DFT results

| Crystal | Space group | Case | experiment | Method | Result |
|---|---|---|---|---|---|
| ZnIn2SnN4 | Pmn2_1 | temperature: 300, grain: 20 | - | Boltzmann equation in r²SCAN+rVV10 | isotropic average of the lattice thermal conductivity tensor at 300 K (Boltzmann transport, r2SCAN meta-GGA) 48.04 W/m·K; minimum over directions of the lattice thermal conductivity κ_l at 300 K from r2SCAN Boltzmann transport 46.10 W/m·K; ratio of maximum to minimum directional lattice thermal conductivity at 300 K from the Boltzmann transport equation with the r2SCAN functional 1.09; ⟨Γ/ω⟩ (phonon BTE, r2SCAN, 300 K) 0.40 %; off-diagonal fraction κ_OD/κ_L at 300 K (BTE, r2SCAN) 0.00 %; average κ_lat (r2SCAN+vdW, 300 K, grain size 20 nm) 7.5 W/m·K |
| calcite-type ScBO3 | R-3c | temperature: 300 | thermal conductivity = 23 W/(m K) (along c, 300 K, absolute steady-state longitudinal heat flow) | Boltzmann equation in r²SCAN | isotropic average of the lattice thermal conductivity tensor at 300 K (Boltzmann transport, r2SCAN meta-GGA) 17.96 W/m·K; minimum over directions of the lattice thermal conductivity κ_l at 300 K from r2SCAN Boltzmann transport 17.17 W/m·K; ratio of maximum to minimum directional lattice thermal conductivity at 300 K from the Boltzmann transport equation with the r2SCAN functional 1.07; ⟨Γ/ω⟩ (phonon BTE, r2SCAN, 300 K) 1.09 %; off-diagonal fraction κ_OD/κ_L at 300 K (BTE, r2SCAN) 2.30 % |
| Cu2ZnGeTe4 | Pc | temperature: 300 | Cu2ZnGeTe4 (I-4): thermal conductivity = 3.8 W/(m K) (295 K, less the electrons' part, lattice part) | Boltzmann equation in r²SCAN | isotropic average of the lattice thermal conductivity tensor at 300 K (Boltzmann transport, r2SCAN meta-GGA) 7.70 W/m·K; minimum over directions of the lattice thermal conductivity κ_l at 300 K from r2SCAN Boltzmann transport 7.42 W/m·K; ratio of maximum to minimum directional lattice thermal conductivity at 300 K from the Boltzmann transport equation with the r2SCAN functional 1.06; ⟨Γ/ω⟩ (phonon BTE, r2SCAN, 300 K) 1.18 %; off-diagonal fraction κ_OD/κ_L at 300 K (BTE, r2SCAN) 1.39 % |
| SrSe3 | P-4 | temperature: 300 | - | Boltzmann equation in r²SCAN+rVV10 | isotropic average of the lattice thermal conductivity tensor at 300 K (Boltzmann transport, r2SCAN meta-GGA) 0.81 W/m·K; mean fractional phonon linewidth ⟨Γ/ω⟩ at T = 300 K from vdW-corrected r²SCAN 3.3 %; wave-like tunneling fraction of the lattice thermal conductivity at 300 K from r2SCAN with van der Waals corrections 41 % |
| Rb3AsTe3 | C2/c | temperature: 300 | - | Boltzmann equation in r²SCAN+rVV10 | isotropic average of the lattice thermal conductivity tensor at 300 K (Boltzmann transport, r2SCAN meta-GGA) 0.29 W/m·K; minimum over directions of the lattice thermal conductivity κ_l at 300 K from r2SCAN Boltzmann transport 0.25 W/m·K; ratio of maximum to minimum directional lattice thermal conductivity at 300 K from the Boltzmann transport equation with the r2SCAN functional 1.39; mean fractional phonon linewidth ⟨Γ/ω⟩ at T = 300 K from vdW-corrected r²SCAN 5.7 %; wave-like tunneling fraction of the lattice thermal conductivity at 300 K from r2SCAN with van der Waals corrections 45 % |
| rock-salt CaS | Fm-3m | temperature: 300 | - | Boltzmann equation in r²SCAN | isotropic average of the lattice thermal conductivity tensor at 300 K (Boltzmann transport, r2SCAN meta-GGA) 27.10 W/m·K; smallest principal value of the lattice thermal conductivity tensor at 300 K calculated with the r²SCAN functional 27.1 W/m·K; ratio of maximum to minimum directional lattice thermal conductivity at 300 K from the Boltzmann transport equation with the r2SCAN functional 1.00; ⟨Γ/ω⟩ (phonon BTE, r2SCAN, 300 K) 0.60 %; off-diagonal fraction κ_OD/κ_L at 300 K (BTE, r2SCAN) 0.00 % |
| HfSnO4 | Cmmm | temperature: 300 | - | Boltzmann equation in r²SCAN | isotropic average of the lattice thermal conductivity tensor at 300 K (Boltzmann transport, r2SCAN meta-GGA) 32.91 W/m·K; smallest principal value of the lattice thermal conductivity tensor at 300 K calculated with the r²SCAN functional 25.3 W/m·K; ratio of maximum to minimum directional lattice thermal conductivity at 300 K from the Boltzmann transport equation with the r2SCAN functional 1.84; ⟨Γ/ω⟩ (phonon BTE, r2SCAN, 300 K) 1.04 %; off-diagonal fraction κ_OD/κ_L at 300 K (BTE, r2SCAN) 0.95 % |
| Rh2O3 | R-3c | temperature: 300, grain: 20 | - | Boltzmann equation in r²SCAN | isotropic average of the lattice thermal conductivity tensor at 300 K (Boltzmann transport, r2SCAN meta-GGA) 66.14 W/m·K; minimum over directions of the lattice thermal conductivity κ_l at 300 K from r2SCAN Boltzmann transport 65.63 W/m·K; ratio of maximum to minimum directional lattice thermal conductivity at 300 K from the Boltzmann transport equation with the r2SCAN functional 1.02; ⟨Γ/ω⟩ (phonon BTE, r2SCAN, 300 K) 0.40 %; off-diagonal fraction κ_OD/κ_L at 300 K (BTE, r2SCAN) 0.27 %; r2SCAN orientationally averaged lattice thermal conductivity κ_lat for 20 nm grains at 300 K 10.9 W/m·K |
| Si4TeS2 | Pmn2_1 | temperature: 300 | - | Boltzmann equation in r²SCAN+rVV10 | isotropic average of the lattice thermal conductivity tensor at 300 K (Boltzmann transport, r2SCAN meta-GGA) 8.72 W/m·K; minimum over directions of the lattice thermal conductivity κ_l at 300 K from r2SCAN Boltzmann transport 1.51 W/m·K; ratio of maximum to minimum directional lattice thermal conductivity at 300 K from the Boltzmann transport equation with the r2SCAN functional 11.70; ⟨Γ/ω⟩ (phonon BTE, r2SCAN, 300 K) 0.68 %; off-diagonal fraction κ_OD/κ_L at 300 K (BTE, r2SCAN) 0.88 % |